r2SCAN run on SnGeHf₂O₆, 2D sheet, biaxial strain ε∥ = +1.5% (remark: doubtful) finished: electron affinity (EA) = 2.63 eV
MACE-MPA-0 (machine-learned potential) run on SnTiCa₂O₆ (I4/m) finished: E_f = -2.81 eV per atom
GW (G0W0@PBE) run on Al₄Se₃S (P3m1) finished: calculated energy gap = 2.00 eV
PBEsol run on MgZnO2 (P-4m2), +5.4% shear strain between [110] and [001] finished: ΔE vs. the undeformed cell = 7.619 meV per atom, shear component of the stress tensor = 3.837 GPa
RPBE run on HfZrTiSe6, sheet finished: electron affinity (EA) = 5.19 eV
LDA run on AgSbPCl (Amm2) finished: E_f = -0.23 eV per atom
PBEsol run on Sn₂SiGe₃ (Imm2), biaxial ε∥ = -1%, (001) plane finished: longest Ge bond length in the first coordination shell = 2.616 Å, out-of-plane strain ε⊥ for the (001) orientation = 0.856 %
PBE run on PbCdSe₂ (P4/mmm) finished: cell volume per atom = 26.8 Å3/atom
GFN1-xTB (tight binding) run on Ti2CN (Pmmm), P4/mmm order finished: cell volume per atom = 9.5 Å3/atom
HSEsol run on Ga₃GdO₆ (Cm), in the InGa₃O₆ lattice finished: maximum local spin moment = 6.758 Bohr magnetons
PBE run on AlIn₂P₃ (I-4m2), in the In₂AlAs₃ lattice finished: direction-averaged hole mass mh (harmonic mean) = 0.111 m0
PBE run on GaLaO₃ (Imma), uniaxial [001] strain of +1.5% finished: cell volume per atom = 12.3 Å3/atom [experiment: unstrained GaLaO3 (Pnma): volume 11.74 Å³/atom (diffraction)]
MACE-MPA-0 (machine-learned potential) run on ZrO₂ (Pca2₁), at 7.5 GPa finished: enthalpy relative to the P42/nmc phase = -14.76 meV per atom
PBE run on MnDyC₄ (Pbam) finished: cell parameter a = 6.845 Å, lattice constant b = 9.813 Å, lattice parameter c = 3.296 Å
PET-OMat-S (machine-learned potential) run on MnFePd3Ni3 (P-4m2), -1% biaxial strain in the (001) plane finished: cell volume per atom = 13.0 Å3/atom
PBEsol run on HfTi₂BaO₆ (P4/mmm) finished: cell volume per atom = 11.6 Å3/atom
PET-OMat-S (machine-learned potential) run on NiSi (Pmmn), +0.75% biaxial strain in the (001) plane finished: lowest Γ-point phonon frequency excluding acoustic modes (imaginary reported as negative) = 179.8 cm^-1
HSE06 run on TiHfO₄ (P-4m2), in the HfZrO₄ lattice finished: calculated energy gap = 3.53 eV [experiment: TiHfO4 (orthorhombic, Pbcn): optical gap 3.42 eV (film, annealed, indirect allowed transition, XPS Hf:Ti 0.38:0.62, optical absorption)]
LAK run on AlIn₃N₄ (Pm) finished: average electron effective mass = 0.12 m0
LDA run on SnNi₂Co₂Ge (P3m1), at 5 GPa finished: density of electronic states g(E) within roughly 0.2 eV on either side of the Fermi level = 0.852 states/eV per atom
PBE run on ReTiS₃Te (P3m1) (remark: doubtful: it includes the strain energy of another functional's geometry) finished: E_f = -0.59 eV per atom
PBEsol run on Ti₅Hf₂N₇ (C2/m), C2/m atomic arrangement with 48% mixed pairs finished: density of electronic states g(E) within roughly 0.4 eV on either side of the Fermi level = 0.411 states/eV per atom, E − E(C2/m order, 52% unlike pairs) = -1.368 meV per atom
r2SCAN run on GaAgO₂ (R-3m), in the AgInO₂ lattice finished: mean nearest-neighbor separation = 2.147 Å, average Ga-site bond length (6 nearest neighbors) = 2.132 Å
PET-OMat-S (machine-learned potential) run on Al₂GaScN₄ (P4mm), -3% [100] uniaxial strain, lateral dimensions fixed finished: ΔE vs. the undeformed cell = 13.25 meV per atom, uniaxial tensile stress (negative in compression) = -15.03 GPa
MACE-MPA-0 (machine-learned potential) run on AlAuLu (F-43m) finished: cell volume per atom = 23.2 Å3/atom
r2SCAN run on Al₂Si₂O₇ (Fd-3m), at 6 GPa finished: calculated energy gap = 4.76 eV
bond-order (force field) run on ZnCdTe₂ (P3m1), at 6 GPa (remark: without LO-TO splitting) finished: top zone-centre optical mode = 255 cm^-1
PET-OMat-S (machine-learned potential) run on Mn₂Ba₂Sb₂O (P6₃/mmc), uniaxial [0001] strain of -1.5% finished: cell volume per atom = 28.9 Å3/atom [experiment: unstrained Mn2Ba2Sb2O (P63/mmc): volume 27.50 Å³/atom (diffraction)]
GFN1-xTB (tight binding) run on In₅PAs₄ (I-4), biaxial ε∥ = +2%, (001) plane finished: ΔE vs. the undeformed cell = 3.311 meV per atom, mean in-plane stress σ∥ (positive = tensile) = 0.948 GPa
LDA run on Cr₅S₈ (P-3m1), at 2 GPa finished: total magnetic moment per atom = 0.99 Bohr magnetons per atom
GFN1-xTB (tight binding) run on Sn₃Si₅ (R3m), biaxial ε∥ = +2%, (0001) plane finished: cell volume per atom = 26.5 Å3/atom
SevenNet-l3i5 (machine-learned potential) run on Hf₂LaNaO₆ (P4/mmm) finished: lowest Γ-point phonon frequency excluding acoustic modes (imaginary reported as negative) = -84.08 cm^-1